How well do first-principles methods describe Sr2NiO3Cl (P4/nmm)?

Lattice constant c. Calculations give 14.64 Å with r2SCAN. Experiment gives 14.432 Å (powder, synchrotron X-ray diffraction).

Lattice constant a. Calculations give 3.823 Å with r2SCAN. Measurements give 3.856 Å (powder, synchrotron X-ray diffraction) and 3.839 Å (4 K, neutron powder diffraction).